DFT results

In the lab, unstrained SiO2 (phase not stated) shows a band gap of 9.0 eV (indirect). At the PBE0@PBE level, high quartz (silica) (+1% uniaxial strain along [0001]) shows a calculated energy band gap of 8.11 eV.

According to HSE06@PBE, CdSnO2 in P4mm, #99 has a calculated energy band gap of 0.99 eV.

At the PBE level, Al2GeSiO7 in Cm, #8 (on the lattice of Sc2GeSiO7) shows a calculated energy band gap of 2.53 eV.

In the lab, unstrained PbSe0.5Te0.5 (alloy, Fm-3m) shows a band gap of 0.3 eV (300 K, optical gap). According to PBEsol0, Pb2SeTe in P3m1 (on the lattice of Hg2SeTe) has a calculated energy band gap of 0.00 eV.

According to HSE06@PBE, a sheet of tin monosulfide has a calculated energy band gap of 1.71 eV.

Measurements on GeS0.25Se0.75 (alloy, Pnma) find a band gap of 1.27 eV (nanostructure, diffuse reflectance). According to HSE06@PBE, Ge4SSe3 in Pm, #6 (+1.2% biaxial strain in the (001) plane) has a calculated energy band gap of 1.46 eV.

According to HSE06, Mg6SeTe5 in Cmmm, #65 has a calculated energy band gap of 1.18 eV.

At the HSE06@PBE level, BaSnZr2O6 in Cmcm, #63 shows a calculated energy band gap of 3.83 eV.